First-principles data

r²SCAN gives K2Ba2O3 (space group C2/m) a formation energy of -2.04 eV/atom. r²SCAN predicts that Y2Ag3 (space group I4/mmm) has a resistivity at 300 K of a square wire 8 nm wide in r2SCAN, with any correction for spin-orbit coupling of 36.1 μΩ cm, a Drude lifetime of the electrons at 300 K in r2SCAN, with any correction for spin-orbit coupling of 10.5 fs, a phonon-limited resistivity at 77 K by Ziman's formula in r2SCAN, with any correction for spin-orbit coupling of 5.17 μΩ cm, a plasma energy in r2SCAN, with any correction for spin-orbit coupling of 4.31 eV, a rise of the phonon-limited resistivity with temperature at 300 K in r2SCAN, with any correction for spin-orbit coupling of 0.345 % per K and a ratio of the highest to the lowest resistivity by direction in r2SCAN, with any correction for spin-orbit coupling of 1.07. strained cells' levels (r2SCAN, without spin-orbit coupling) predicts that InGeTe3 (space group R-3) (temperature: 600, bands: hse06, carriers: holes, doping: 19) has a holes' deformation potential of 1.7 eV. r2SCAN+rVV10, with independent particles gives Tb5Ni2Sb (space group I4/mcm) a film's extinction coefficient k at 248 nm of 2.11 and a film's refractive index n at 248 nm of 1.77. r2SCAN+U gives KMn3O6 (space group C2/c) a free path beyond which half of the heat is carried at 300 K by the Boltzmann equation in r2SCAN+U of 12.9 nm and a share of the heat-carrying phonons' scattering that is by four-phonon collisions at 300 K by the Boltzmann equation in r2SCAN+U of 11.5 %. r2SCAN+rVV10 gives the (10-12) surface of BaGa12O19 (space group P63/mmc) a surface energy of 1.72 J/m2. r²SCAN gives InAsTe3 (space group P21/c) a volume of 34.9 Å³/atom. r²SCAN gives Pd5ZnAs (space group P4/mmm) a root-mean-square Fermi velocity of 6.93 10⁵ m/s, a plasma frequency along a of 4.56 eV, a plasma frequency along b of 4.56 eV and a plasma frequency along c of 5.50 eV. When La3WO6(BO3) (P63) is measured, the volume is 13.25 Å³/atom (diffraction). HSE06 predicts that La3WO6(BO3) (space group P6_3) has a volume of 13.6 Å³/atom. HSE06, of the electrons alone, at long wavelengths predicts that HgTi2O5 (space group Cmcm) has a birefringence of 0.076 and a refractive index of 1.952. r²SCAN gives ScAsO4 (space group I4_1/a) a density of 4.93 g/cm³, an energy above competing phases of 10 meV/atom and a cohesive energy of 5.51 eV/atom. r²SCAN predicts that CuIn3Sb2Te2 (space group P-4m2) has an electronic permittivity by r2SCAN of 14.88. r2SCAN+rVV10 with the gap of HSE06, with independent particles predicts that Pb6WO6(BO3)2 (space group Cmcm) has a film's extinction coefficient k at 365 nm of 0.00 and a film's refractive index n at 365 nm of 2.43. Boltzmann equation in r2SCAN+rVV10 predicts that Mg4CdTe5 (space group I-4) (temperature: 300) has a mean lattice thermal conductivity in r2SCAN with dispersion forces at 300 K of 5.81 W/(m K), a lattice thermal conductivity in its worst direction at 300 K by the Boltzmann equation in r2SCAN of 5.50 W/(m K), a ratio of the best direction's lattice thermal conductivity to the worst's at 300 K by the Boltzmann equation in r2SCAN of 1.08, a mean width of the phonons, as a share of their frequency, at 300 K by the Boltzmann equation in r2SCAN of 1.10 % and a share of the lattice thermal conductivity that is tunnelling between modes at 300 K by the Boltzmann equation in r2SCAN of 1.00 %. HSE06 predicts that Cs3Nb2S11 (space group P2_1/c) has a calculated band gap of 2.39 eV. G0W0@r2SCAN predicts that TaMoTe4 (space group Pmn2_1) has a narrowing of the bands at the Fermi level by G0W0 from r2SCAN of 0.00 %, an occupied bandwidth by G0W0 from r2SCAN of 6.05 eV and a quasiparticle weight Z at the Fermi level by G0W0 from r2SCAN of 0.678. r²SCAN predicts that the (010) surface of SrAg2GeTe4 (space group I222) has a surface energy of 0.18 J/m2. r2SCANh gives CuHg2BS4 (space group I-4) a formation energy of -0.34 eV/atom. r²SCAN gives TlY5Te5 (space group Cm) a bulk modulus of 45 GPa. Boltzmann equation in PET-OMat, on a structure that the potential relaxed and DFT didn't gives Gd2ZrO5 (space group Cmcm) (temperature: 300) (remark: without scattering by spins) a mean lattice thermal conductivity at 300 K by the Boltzmann equation in a learned potential of 7.49 W/(m K), a lattice thermal conductivity in its best direction at 300 K by the Boltzmann equation in a learned potential of 9.08 W/(m K), a lattice thermal conductivity in its worst direction at 300 K by the Boltzmann equation in a learned potential of 5.23 W/(m K), a ratio of the best direction's lattice thermal conductivity to the worst's at 300 K by the Boltzmann equation in a learned potential of 1.74, a mean lattice thermal conductivity with one isotope of each element at 300 K by the Boltzmann equation in a learned potential of 7.53 W/(m K) and a lattice thermal conductivity along a at 300 K by the Boltzmann equation in a learned potential of 9.08 W/(m K). r²SCAN gives delafossite AgCoO2 (space group R-3m) (no spin) a shear modulus of 58.8 GPa and a Young's modulus of 160 GPa. r²SCAN predicts that NiGeF6 (space group R-3) has a largest atomic moment of 1.74 μB, a magnetisation of 0.00 T and a lead of parallel spins over the best other order of -1 meV per magnetic atom. Meep, on r2SCAN predicts that V6Mo5Ir (space group Immm) has a contrast of the mask's dense lines of 90.8 % and a mask's difference in best focus between two pitches of 14.3 nm. r2SCAN+rVV10 gives In3AsSe6 (space group P-1) a density of 5.44 g/cm³, an energy above competing phases of 35 meV/atom and a cohesive energy of 3.23 eV/atom.